DFT results

Task: estimate the DFT (r2SCAN) result for orthorhombic CHPO (space group Pmn2₁, no. 31).
Answer: volume 9.2 Å³ per atom

Task: estimate the r2SCAN+rVV10 result for tetragonal Hf₂Al (space group I4/mcm, no. 140).
Answer: volume 20.1 Å³ per atom

Q: What does r2SCAN+rVV10 give for monoclinic TaO₂ (space group P2₁/c, no. 14)?
A: The volume is 11.6 Å³ per atom.
When TaO2 (I41/a) is measured, the volume is 11.31 Å³/atom (diffraction).

Q: What does DFT (r2SCAN) give for orthorhombic Ca₂TlN (space group Cmcm, no. 63)?
A: The volume is 22.1 Å³ per atom.

Task: estimate the r2SCAN+rVV10 result for Sr3Sc2O5Te (space group P4/mmm).
Answer: volume 17.1 Å³ per atom

Task: estimate the r2SCAN+D4 result for orthorhombic TiO(C₂O₄) (space group Imm2, no. 44).
Answer: volume 12.8 Å³ per atom

Q: What does r2SCAN+rVV10 give for tetragonal Sr(BF₄)₂ (space group I4/m, no. 87)?
A: The volume is 15.4 Å³ per atom.
Experimentally, Sr(BF4)2 (Pbca) has a volume of 14.03 Å³/atom (296 K, diffraction).

Q: What does DFT (PBEsol) give for TlSb (space group Fm-3m)?
A: The volume is 29.0 Å³ per atom.
As measured, TlSb (Pm-3m) has a volume of 28.76 Å³/atom (diffraction).

Q: What does r2SCAN+rVV10 give for GeSiP2 (space group P3m1)?
A: The volume is 21.3 Å³ per atom.

Q: What does r2SCAN+rVV10 give for low-temperature Pb₃O₄?
A: The volume is 18.1 Å³ per atom.
In experiments on it, the volume is 18.19 Å³/atom (200 K, diffraction).

Q: What does DFT (r2SCAN) give for monoclinic NbMoS₃ (space group P2₁/m, no. 11)?
A: The volume is 17.4 Å³ per atom.

Q: What does r2SCAN+rVV10 give for trigonal Pb₂Sb₂Te₅ (space group P-3m1, no. 164)?
A: The volume is 33.4 Å³ per atom.